Simulation summary

Compound  Symmetry  System  experiment  Functional  Remark  Result
ZnW8  I4/mmm  -  -  DFT (PBEsol)  -  mean atomic volume 15.5 A^3/atom
rock-salt ScN  -  +1.5% biaxial strain in the (110) plane  unstrained ScN (rock-salt, Fm-3m): smallest direct gap = 2.1 eV  hybrid DFT (HSE06)  -  theoretical min. direct gap 1.911 eV; strain energy 7.895 meV/atom; half-trace of the in-plane stress tensor (compression negative) 7.287 GPa
chalcopyrite GaAgSe2  -  at 4 GPa  GaAgSe2 (I-42d) at ambient pressure: band gap = 1.83 eV  revPBE0  -  theoretical energy band gap 2.30 eV
C13H10P4O5  C2  -  -  r2SCAN+D3(BJ)  -  crystal density 1.621 g/cm3; ⟨d_NN⟩ 1.242 Å; cell length a 20.42 Å; lattice parameter b 5.527 Å; lattice constant c 6.930 Å; lattice angle β of the conventional cell 104.2 °
Ge3S4Te2  P3m1  +1% biaxial strain in the (0001) plane  -  r2SCAN-L  -  electronic density of states near the Fermi level (within about 0.2 eV) 0.534 states/eV per atom
PdAg2O2  Immm  +2% biaxial strain in the (010) plane  -  PET-MAD-S 1.6 (machine-learned potential)  -  strain energy 3.834 meV/atom; half-trace of the in-plane stress tensor (compression negative) 2.196 GPa
InNaS2  I-42d  -  -  PET-OMat-S (machine-learned potential)  -  single-crystal elastic constant C44 17.01 GPa; Poisson's ratio ν_H in the Hill approximation 0.356; polycrystalline longitudinal sound velocity 3.810 km s⁻¹; polycrystalline shear wave velocity 1.801 km s⁻¹; elastic-constant Debye temperature T_D 199.7 K
CrPt5  Pm  +2.4% uniaxial strain along [010]  -  HSE03  -  electronic density of states near the Fermi level (within about 0.4 eV) 0.652 states/eV per atom; largest atomic spin magnetic moment 3.474 Bohr magnetons; strain energy 9.151 meV/atom; stress along the uniaxial loading direction (positive for tension) 7.882 GPa
CuTi6Te2  P-62m  -  -  PET-MAD-S 1.6 (machine-learned potential)  -  modulus of rigidity (Hill average) 60.96 GPa; Hill Young's modulus E_H 156.8 GPa; single-crystal elastic constant C11 201.9 GPa; single-crystal elastic constant C12 86.91 GPa; single-crystal elastic constant C13 84.27 GPa; single-crystal elastic constant C33 187.8 GPa
Mg2AlBiO6  R3  +1.6% biaxial strain in the (0001) plane  -  HSE06+BSE  -  lowest direct exciton binding energy 0.534 eV; lowest bright exciton energy 2.743 eV; refractive index n at 589 nm with electron-hole interaction 2.248
CaSiH6  R-3  -  -  hybrid DFT (HSE06)  -  theoretical min. direct gap 4.467 eV; harmonic mean of the directional hole effective masses 0.802 m_e
HgMg2Te3  Imm2  -  -  DFT (PBEsol)  -  compression modulus 38 GPa
SnWSr4O8  P4/mmm  +4.5% uniaxial strain along [100]  -  DFT (PBEsol)  -  electronic density of states near the Fermi level (within about 0.4 eV) 0.244 states/eV per atom; strain energy 18.15 meV/atom; stress along the uniaxial loading direction (positive for tension) 8.286 GPa
PtCoCd2N  P4/mmm  -  -  DFT (r2SCAN)  -  mean atomic volume 15.1 A^3/atom
Lu2MgB6  P6/mmm  P6/mmm order with 67% unlike pairs  -  DFT (r2SCAN)  -  mean atomic volume 10.7 A^3/atom
C4H6N2Te2Si  Pmmn  at 1 GPa  -  DD-r2SCANH+SOC  -  theoretical min. direct gap 4.505 eV
ordered Mg0.5Zn1.5NiSi  P3m1  -  -  OFR2  -  electronic density of states near the Fermi level (within about 0.2 eV) 0.328 states/eV per atom
InFeHf2  P4/mmm  -  -  DFT (r2SCAN)  -  theoretical energy band gap 0.00 eV
NiAg8  I4/mmm  +1.5% biaxial strain in the (001) plane  -  DFT (r2SCAN)  -  electronic density of states near the Fermi level (within about 0.2 eV) 0.313 states/eV per atom; strain energy 1.564 meV/atom; half-trace of the in-plane stress tensor (compression negative) 1.021 GPa
Pt5Co3  Cmmm  spins ferromagnetic  -  DFT (r2SCAN)  -  mean atomic volume 14.0 A^3/atom
Sn3Mg4S7  Imm2  at 1 GPa  -  hybrid DFT (HSE06)  -  mean atomic volume 20.6 A^3/atom
Ag3PS4  P-43m  -  Ag3PS4 (Pmn21): band gap = 2.43 eV (powder, diffuse reflectance)  hybrid DFT (HSE06)  -  theoretical min. direct gap 1.935 eV
AgIr4Ta3  P4/mmm  -  -  N12-SX  -  electronic density of states near the Fermi level (within about 0.2 eV) 0.503 states/eV per atom
NiGe  I4/mmm  -  NiGe (Pnma): volume = 13.40 Å³/atom (diffraction)  DFT (PBEsol)  -  mean atomic volume 13.6 A^3/atom
HfSrTeO6  P312  -  -  hybrid DFT (HSE06)  -  mean atomic volume 14.7 A^3/atom
IrBa  R-3m  -  -  DFT (PBEsol)  -  ΔH_f -0.13 eV/atom
PtPd2Ti3Ge2Si  Amm2  +3% uniaxial strain along [001]  -  PET-OMat-S (machine-learned potential)  -  strain energy 6.406 meV/atom; stress along the uniaxial loading direction (positive for tension) 4.443 GPa
NbTaB3  Amm2  +1.5% uniaxial strain along [010]  -  MACE-MPA-0 (machine-learned potential)  -  mean atomic volume 10.3 A^3/atom
Pd5Ag3  Imm2  -  -  EAM (force field)  -  mean atomic volume 15.5 A^3/atom
NbMo3S2Se6  P-6m2  -  -  HSE06+D3(BJ)  -  electronic density of states near the Fermi level (within about 0.4 eV) 0.144 states/eV per atom
V5MnFe4  P4/mmm  -  -  AM05  doubtful: it includes the strain energy of another functional's geometry  ΔH_f -0.08 eV/atom
Al5CoRu5Nb  I-4m2  -  -  hybrid DFT (HSE06)  -  mean atomic volume 13.3 A^3/atom